r2SCAN meta-GGA predicts that rhombohedral Ti$_{3}$Hg$_{4}$C$_{2}$ (space group R$\bar{3}$m) has a crystal density of 11.00 g cm⁻³, a cohesive energy of 3.98 eV per atom and a DOS at the Fermi level of 0.338 per eV per atom.

r2SCAN+D4 predicts that α-TiNI (space group Pmmn) has a magnetic moment per atom of 0.00 μB/atom.

r2SCAN+rVV10 gives orthorhombic zinc chromate(VI) (ZnCrO$_{4}$) (space group Cmcm) a crystal density of 4.29 g cm⁻³, an energy above the convex hull of competing phases of -58 meV/atom and a cohesive energy of 4.61 eV per atom.

r2SCAN+U+rVV10 predicts that γ-chromium(III) oxyhydroxide (space group Cmc2$_{1}$) has a cell volume per atom of 8.8 A^3/atom. Experimentally, CrO(OH) (Pmn21) has a volume of 7.82 Å³/atom (diffraction).

DFT (PBE) predicts that H in a dilute Cu–Ti alloy (10000 ppm Ti) at 150 °C has an activation energy for migration of 0.355 eV and a trap binding energy (E$_{B}$) of 0.177 eV.

VASP (PBE) gives Pd on Rh(100), at 330 K and 0.05 ML/s a terrace migration energy E$_{m}$ of 0.694 eV, a migration barrier over a descending step of 0.729 eV, a log10 island density (cm^-2) of 13.03, an exposed seed area fraction after 1 ML of deposition of 26.8 % and a fraction of atoms that exchange places with seed atoms of 0.0 %.

r2SCAN+rVV10 predicts that a trigonal CaAl$_{2}$Si$_{2}$(01$\bar{1}$1) slab (space group P$\bar{3}$m1) has a surface energy γ of 0.82 J m-2.

r2SCAN+rVV10 predicts that a L12 PtAu$_{3}$(221) slab has a surface energy γ of 1.57 J m-2.